When MoW2 (space group I4/mmm) is calculated with PBE, the density of states within about 0.2 eV of the Fermi level is 0.516 states/eV per atom and the mean Fermi velocity is 7.298 10⁵ m/s.
We ran RPBE on AlIn3O6 (space group R3) and found that its hole mass (harmonic mean over directions) is 2.848 m_e.
We ran r2SCAN on InGa2AlSb4 (space group Pmm2) (-0.8% (001) biaxial strain) and found that its energy relative to the unstrained cell is 1.021 meV/atom and its mean in-plane stress, positive in tension is -0.676 GPa.
We ran PBEsol on rock-salt lanthanum monosulfide and found that its density of states within about 0.2 eV of the Fermi level is 0.539 states/eV per atom, its mean Fermi velocity is 7.332 10⁵ m/s and its melting point is 2658 K. When it is measured, the melting point is 2453 K (thermal analysis).
We ran PBE+D3(BJ) on thortveitite-type cadmium pyroarsenate (space group C2/m) and found that its mean electron mass is 0.27 electron masses.
We ran MACE-MPA-0 (machine-learned potential) on Li2Pd3SSe8 (space group R-3m) and found that its energy of formation is -0.3 eV per atom.
When MnZnTe2 (space group P-4m2) is calculated with WC (remark: doubtful: it includes the strain energy of another functional's geometry), the energy of formation is -0.1 eV per atom.
We ran PBEsol on KLiTa2O6 (space group R3) (ε_[0001] = +3%, uniaxial) and found that its energy relative to the unstrained cell is 6.501 meV/atom and its uniaxial stress, positive in tension is 5.868 GPa.
When a two-dimensional crystal of Ge2SSe is calculated with LAK, the ionization potential is 4.7 eV.
When Pb2ZrNbO6 (space group P4/mmm) (external pressure of 8 GPa) is calculated with r2SCAN, the change in volume is -3.966 %.
We ran PBEsol on CaIr2As2 (space group I4/mmm) and found that its volume is 19 Å³ per atom.
We ran PET-OMAD-S (machine-learned potential) on ZrO2 (space group P42/nmc) (+2.4% biaxial strain in the (001) plane) and found that its energy relative to the unstrained cell is 20.71 meV/atom and its mean in-plane stress, positive in tension is 12.02 GPa.
When NbIrGe (space group Pnma) is calculated with PBE, the density of states within about 0.4 eV of the Fermi level is 0.488 states/eV per atom.
We ran PET-OMAD-S (machine-learned potential) on Mg3P (space group Pm-3m) and found that its lowest optical phonon at the zone centre (negative if imaginary) is 69.81 cm⁻¹.
When MgCoO2 (space group Pmmm) is calculated with MS2, the net moment is 0.0 μB per atom.
When Li3Co3OF7 (space group Cm) is calculated with r2SCAN, the net moment is 0.2 μB per atom.
When GeSi3 (space group P21/m) is calculated with r2SCAN, the lattice constant a is 6.697 Å, the lattice constant b is 3.868 Å, the lattice constant c is 12.79 Å, the density is 3.146 g/cm³, the mean distance to the nearest neighbour is 2.366 Å and the β of the conventional cell is 90.01 °.
We ran MACE-MPA-0 (machine-learned potential) on baddeleyite titanium dioxide (remark: without LO-TO splitting) and found that its top optical phonon is 727 cm⁻¹. As measured, TiO2 (rutile, P42/mnm) has a highest zone-centre phonon of 24.78 THz, or 826.6 cm⁻¹ (B2g mode, Raman scattering).
We ran LDA on ZrSiC2 (space group R3m) (ε_[0001] = +0.75%, uniaxial) and found that its energy relative to the unstrained cell is 0.735 meV/atom and its uniaxial stress, positive in tension is 2.466 GPa.
When Cu6AlGa (space group Pmm2) is calculated with PBEsol, the energy of formation is -0.2 eV per atom.
We ran PBE on Cd4S3Se (space group Cm) (-1.5% (001) biaxial strain) and found that its lattice constant a is 15.43 Å, its lattice constant b is 4.183 Å, its lattice constant c is 7.418 Å, its density is 4.867 g/cm³, its mean distance to the nearest neighbour is 2.571 Å and its shortest distance from S to its first shell of neighbours is 2.554 Å.
When HfTiN (space group Pmn21) (ε_[010] = -0.8%, uniaxial) is calculated with r2SCAN, the volume is 14 Å³ per atom.
When tetragonal zinc fluoride is calculated with LDA, the computed smallest direct gap is 3.883 eV. In experiments on it, the band gap is 7.0 eV.
We ran PBE on LaBiAl2O6 (space group R32) (+1.12% [1-100]/[0001] shear strain) (remark: doubtful: the cells may differ in a second way, such as a distortion that only some of them made, so their differences needn't come from the stated change) and found that its computed smallest direct gap is 3.098 eV.
When InB4N5 (space group R3m) is calculated with r2SCAN, the volume is 8 Å³ per atom.
When Sb5Ga2N7 (space group R3m) is calculated with LDA (remark: doubtful: it includes the strain energy of another functional's geometry), the energy of formation is 0.3 eV per atom.
When AlPb2TaO6 (space group Fm-3m) (lattice fixed to that of ScPb2TaO6) is calculated with PBEsol, the mean electron mass is 0.28 electron masses.
We ran Tersoff (force field) on SiGe (space group P3m1) (+3% biaxial strain parallel to (0001), zero out-of-plane strain) and found that its lowest optical phonon at the zone centre (negative if imaginary) is 75.18 cm⁻¹.
We ran HSEsol on NdBO3 (space group Pnma) (at 3 GPa) and found that its net moment is 0.6 μB per atom.
When TaNb2Ru3 (space group P4/mmm) is calculated with r2SCAN, the computed band gap is 0.0 eV.
We ran optB86b-vdW+U on HfGe3O8 (space group C2/m) and found that its hole mass (harmonic mean over directions) is 1.577 m_e.
When famatinite Ga3AlAs4 (+1.5% (100) biaxial strain) is calculated with PBEsol, the lowest optical phonon at the zone centre (negative if imaginary) is 76.04 cm⁻¹.